Simulation summary

r2SCAN predicts that the He interstitial in As2 Rh4 Sr1 (No. 136) has an Eb of one added He atom of -1.89 eV, a lattice volume expansion due to a single helium interstitial of 4.8 Å3 and a change in the cell's net magnetic moment due to a single helium interstitial of 0.00 Bohr magnetons.
r²SCANh gives Mo11 O48 Te1 Zn12 (No. 5) a mean atomic volume of 10.8 A^3/atom.
r2SCAN predicts that NiMn2N2 (I4/mmm) has a density of 6.70 g/cc, a formation energy ΔEcp relative to the most competing phases of -4 meV/atom, a cohesive energy per atom of 4.61 eV atom⁻¹ and a DOS(EF) of 0.23 per eV per atom.
r²SCAN+rVV10 gives Ag2 Ge1 Te4 Zn1 (No. 82) a mean atomic volume of 30.0 A^3/atom.
r2SCAN predicts that Zr4PtGa (P4/mcc) (remark: the magnetic order is undecided) has a largest atomic magnetic moment of 0.05 Bohr magnetons, a μ0M of 0.04 T, an unsigned degree of spin polarisation at EF of 7 % and a magnetic energy difference ΔE = E_other − EFM (lowest-energy other order) of 0.0 meV per magnetic atom.
r²SCAN+rVV10 predicts that Ag2 Ga1 Te4 Tl1(101) surface (No. 82) has an E_surf of 0.38 J m-2.
r²SCAN+U gives Fe4 O16 Rh3 V1 Zn4 (No. 12) a mean atomic volume of 10.8 A^3/atom.
HSE06 gives As1 K1 Sn1 (No. 186) a calculated smallest direct gap of 0.91 eV and a calculated Eg (with SOC) of 0.86 eV. Measurements on it find a band gap of 0.65 eV (powder, diffuse reflectance).